First-principles data

Compound, Space group, System, Method, Remark, Result, expt.
trigonal CsKGe2As2, "P3m1, #156", -, rSCAN, -, V/N 29.2 Å³/atom, -
trigonal Al2TeO6, "P-31m, #162", biaxially strained by -1.5% in the (11-20) plane, HSE06 hybrid DFT, -, conduction-band effective mass 0.36 mₑ, -
tetragonal V-Mn-Pd compound VMnPd6, "P4/mmm, #123", pressure: 10 GPa, r2SCAN meta-GGA, -, V/N 13.9 Å³/atom, -
rhombohedral Li-Sc-Ir compound LiSc4Ir2, "R-3m, #166", -, DFT (PBEsol), -, K_0 107 GPa, -
bcc argon, -, -, rMS-RPBEl, -, "theoretical direct gap E_g,dir 9.794 eV", Ar (Fm-3m): band gap = 14.16 eV (limit of the j=3/2 exciton series)
double perovskite La2NiPtO6, -, (001)-layered antiferromagnetic order, BEEF-vdW, doubtful: it includes the strain energy of another functional's geometry, relative energy E_rel (FM-initialized state taken as zero) 5.52 meV per Ni atom, -
monoclinic Pb3Zn2CdS3Se3, "Cm, #8", -, HSE06 hybrid DFT, -, theoretical energy band gap 1.73 eV, -
trigonal Ta2WVTe8 (tantalum tungsten vanadium telluride), "P3m1, #156", -, r2SCAN+rVV10, -, V/N 26.9 Å³/atom, -